| Formula | Space group | Theory | Result | observed |
|---|---|---|---|---|
| Cs3Sb2Br9 | P-3m1, #164 | LDA | unit cell dimension a 7.618 Å; unit-cell parameter c 9.456 Å | a = 7.902, c = 9.712 Å (layered vacancy-ordered perovskite, 300 K, powder XRD) |
| C15 NbCr2 | - | BLYP | unit cell dimension a 7.019 Å | a = 6.99 Å |
| La4Ni3O10 | Cmce | r²SCANh | unit cell dimension a 5.399 Å; unit cell dimension b 27.884 Å; unit-cell parameter c 5.483 Å | a = 5.413, b = 27.96, c = 5.462 Å (diffraction, on the paper's own axes) |
| cubic Laves phase PrPt2 | - | vdW-DF-cx | unit cell dimension a 7.739 Å | a = 7.709 Å |
| rhombohedral BiI3 | - | r²SCAN-L | unit cell dimension a 7.688 Å; unit-cell parameter c 21.625 Å | a = 7.519, c = 20.721 Å (single crystal, 298 K) |
| SrGa2S4 | Fddd, #70 | r2SCAN | unit cell dimension a 12.261 Å; unit cell dimension b 20.604 Å; unit-cell parameter c 21.026 Å | a = 12.222, b = 20.501, c = 20.843 Å (orthorhombic layered, single crystal, 293 K, Fddd setting, single-crystal XRD, on the paper's own axes) |
| C15 GdRh2 | - | revPBE+D3 | unit cell dimension a 7.445 Å | a = 7.47 Å (MgCu2 type, Rh-rich sample) |
| BaY2ZnO5 | Pnma, #62 | LDA | unit cell dimension a 12.126 Å; unit cell dimension b 5.616 Å; unit-cell parameter c 6.949 Å | a = 12.324, b = 5.706, c = 7.068 Å (diffraction, on the paper's own axes) |
| CoGa3 | P42/mnm, #136 | r2SCAN | unit cell dimension a 6.178 Å; unit-cell parameter c 6.400 Å | a = 6.23, c = 6.431 Å (tetragonal) |
| As2O5 | P212121 | vdW-DF3-opt2 | unit cell dimension a 4.678 Å; unit cell dimension b 8.476 Å; unit-cell parameter c 8.755 Å | a = 4.626, b = 8.45, c = 8.646 Å (diffraction, on the paper's own axes) |
| spinel CdCr2O4 | - | r²SCAN+U | unit cell dimension a 8.624 Å | a = 8.584 Å (spinel) |
| γ-CsPbI3 | - | r2SCAN | unit cell dimension a 9.072 Å; unit cell dimension b 12.575 Å; unit-cell parameter c 8.562 Å | a = 10.45, b = 4.796, c = 17.76 Å (295 K, diffraction, on the paper's own axes) |